First-principles data

formula & space group & case & method & remark & result & measured \\
\hline
ordered W0.5Mo0.5O3 & - & 2D slab & HSE06 hybrid DFT & - & theoretical band gap 2.34 eV & - \\
monoclinic Ga3PAs2 & Cc & (010) in-plane biaxial strain of +1.5% & r2SCAN meta-GGA & - & hole mass (harmonic mean over directions) 0.154 m_e; energy relative to the unstrained cell 4.977 meV/atom; mean in-plane stress, positive in tension 2.492 GPa & - \\
monoclinic GaAl2P3 & Cm & ε_[001] = +4.5%, uniaxial & GFN1-xTB (tight binding) & - & volume 22.4 Å³ per atom & - \\
Sb2SeTe2 & - & sheet, +1% uniaxial strain along a shortest lattice vector & DFT-LDA & doubtful & electron affinity 4.82 eV & - \\
trigonal ordered W0.5Mo0.5S0.5Te1.5 & P3m1 & - & rev-vdW-DF2 & - & lowest optical phonon at the zone centre (negative if imaginary) 23.25 cm⁻¹ & - \\
phoenicochroite (CrPb2O5) & - & ε_[100] = -0.8%, uniaxial & r2SCAN meta-GGA & - & volume 16.2 Å³ per atom & unstrained CrPb2O5 (C2/m): volume = 16.27 Å³/atom (293 K, diffraction) \\
orthorhombic Cs2RbNi2Au5 & Amm2 & - & DFT (PBE) & - & energy of formation -0.06 eV per atom & - \\
orthorhombic ordered Zr0.5Ti0.5O2 & Cmmm & (001) in-plane biaxial strain of +2.4% & DFT-LDA & - & lattice constant a 6.751 Å; lattice constant b 6.814 Å; lattice constant c 3.043 Å; density 4.819 g/cm³; mean distance to the nearest neighbour 1.994 Å; shortest distance from Ti to its first shell of neighbours 1.978 Å & unstrained Zr0.5Ti0.5O2 (orthorhombic, Pbcn): density = 5.15 g/cm³ (theoretical density from unit cell) \\
gamma-Nb4N3 & I4/mmm & (001) in-plane biaxial strain of +2% & MACE-MPA-0 (machine-learned potential) & - & volume 12.4 Å³ per atom & - \\
trigonal Se & - & +1% biaxial (0001) strain at constant perpendicular cell length & r²SCAN+D3(BJ) & - & energy relative to the unstrained cell 0.310 meV/atom; mean in-plane stress, positive in tension 0.264 GPa & - \\
Sc4COCl4 & - & 2D slab, biaxial strain ε_∥ = +3% & DFT (PBEsol) & - & mean distance to the nearest neighbour 2.397 Å; height between the outermost atoms 5.630 Å; shortest distance from Sc to its first shell of neighbours 2.262 Å; longest distance from Sc to its first shell of neighbours 2.590 Å & - \\
Pb4SSe3 & Pmm2 & - & GLLB-SC & doubtful & mean electron mass 0.18 electron masses & - \\
spinel ZnIn2O4 & Fd-3m & - & PBE0@PBE & - & theoretical smallest direct gap 3.771 eV & - \\
tetragonal KLaTa2O6 & P4/mmm & - & MACE-MPA-0 (machine-learned potential) & without LO-TO splitting & top optical phonon 596 cm⁻¹ & - \\
La2CoNiS6 & R-3 & - & MACE-MPA-0 (machine-learned potential) & - & bulk modulus 97 GPa & - \\
TaW & Cmmm & -2.25% uniaxial strain along [001], other dimensions held & MACE-MPA-0 (machine-learned potential) & - & energy relative to the unstrained cell 11.83 meV/atom; uniaxial stress, positive in tension -10.20 GPa & - \\